{"compound": "LiFeSn2O6", "space_group": "R3, no. 146", "method": "r²SCAN0", "remark": "not the ground state", "calculated band-gap energy [eV]": 5.06}
{"compound": "SrCa2F6", "space_group": "P-31m, no. 162", "method": "B3LYP+SOC", "calculated band-gap energy [eV]": 9.05}
{"compound": "Ga2AlNP2", "space_group": "Imm2, no. 44", "system": "-2% biaxial strain in the (001) plane", "method": "r2SCAN", "calculated band-gap energy [eV]": 0.53}
{"compound": "CrNb", "space_group": "Pm-3m", "method": "r²SCAN+SOC", "calculated band-gap energy [eV]": 0.00}
{"compound": "Zr2Bi", "space_group": "I4/mmm", "method": "rMS-RPBEl", "calculated band-gap energy [eV]": 0.00}
{"compound": "AuGaS2", "space_group": "Cc, no. 9", "method": "TPSSh", "calculated band-gap energy [eV]": 1.98}
{"compound": "Nb6C2ON3", "space_group": "Cm, no. 8", "method": "PBEsol", "calculated band-gap energy [eV]": 0.00}
{"compound": "SnSi3CGe3", "space_group": "Pm, no. 6", "method": "HSE06", "calculated band-gap energy [eV]": 0.00}
{"compound": "MgZnTe2", "space_group": "Pmc21", "system": "+1.2% biaxial strain in the (100) plane", "method": "HSE06", "calculated band-gap energy [eV]": 2.43}
{"compound": "BiSb3Ge2O10", "space_group": "P1, no. 1", "method": "DD-PBE0", "calculated band-gap energy [eV]": 4.32}
{"compound": "CdY2Ag", "space_group": "P4/mmm, no. 123", "system": "+1.2% biaxial strain in the (001) plane", "method": "mBEEF", "calculated band-gap energy [eV]": 0.00}
{"compound": "aluminum phosphide (AlP)", "space_group": "P42/mnm, no. 136", "system": "+1.5% biaxial strain in the (100) plane", "method": "HSE06", "calculated band-gap energy [eV]": 2.34, "lab value": "unstrained AlP (zincblende, F-43m): band gap 2.45 eV (298 K, indirect)"}
{"compound": "1T-palladium disulfide", "space_group": "P-3m1, no. 164", "system": "on the lattice of PdSe2", "method": "r²SCAN+rVV10", "calculated band-gap energy [eV]": 0.00, "lab value": "unstrained PdS2 (Pbca): band gap 0.7 eV"}
{"compound": "LuNi4Sn", "space_group": "Cmmm", "method": "HSE06", "calculated band-gap energy [eV]": 0.00}
{"compound": "Ge2C", "space_group": "I-4m2, no. 119", "method": "rMGGAC", "calculated band-gap energy [eV]": 0.35}
{"compound": "Sc2GeS", "space_group": "I-42d, no. 122", "method": "HSE06", "calculated band-gap energy [eV]": 0.77}